{"formula": "CsCl-type RuGa", "xc": "PBE", "mean density of states in a window of roughly ±0.2 eV centred on EF [states/eV per atom]": 0.917, "Fermi velocity averaged over the Fermi surface [10⁵ m/s]": 4.716}
{"formula": "Sn3Si5C4Ge4", "sg": "Pm", "xc": "PBEsol", "formation enthalpy [eV/atom]": 0.4}
{"formula": "arsenolite (As2O3)", "sg": "Fd-3m", "xc": "r2SCAN+D3(BJ)", "hole conductivity effective mass (directional harmonic mean) [m₀]": 3.217}
{"formula": "CaH₂O₂", "case": "ultrathin sheet, both in-plane lattice constants changed by +1.5%", "xc": "PET-OMat-S (machine-learned potential)", "remark": "without LO-TO splitting", "maximum zone-center phonon frequency (no LO-TO splitting) [cm-1]": 3800}
{"formula": "cubic cesium iodide", "xc": "PBE", "cell volume per atom [Å³/atom]": 51, "measured": "volume 47.62 Å³/atom (diffraction)"}
{"formula": "AgAlSSe", "sg": "R3m", "xc": "PET-MAD-S 1.6 (machine-learned potential)", "formation enthalpy [eV/atom]": -0.7}
{"formula": "hexagonal hafnium oxide", "sg": "P6₄22, hexagonal", "case": "P = 1 GPa", "xc": "HSE06@PBE", "remark": "doubtful: the cell's symmetry or starting geometry may have kept it from a lower structure", "calculated smallest direct gap [eV]": 6.100, "measured": "HfO2 (phase not stated) at ambient pressure: smallest direct gap 5.9 eV"}
{"formula": "cubic GaB₃P₄", "sg": "P4̄3m, cubic", "xc": "AM05", "ν (Hill average)": 0.180, "hardness (Vickers, empirical estimate) [GPa]": 16.91, "speed of sound (longitudinal, polycrystalline) [km/s]": 9.163, "transverse elastic wave velocity in the polycrystal [km/s]": 5.722, "Debye temperature (elastic) [K]": 784.0}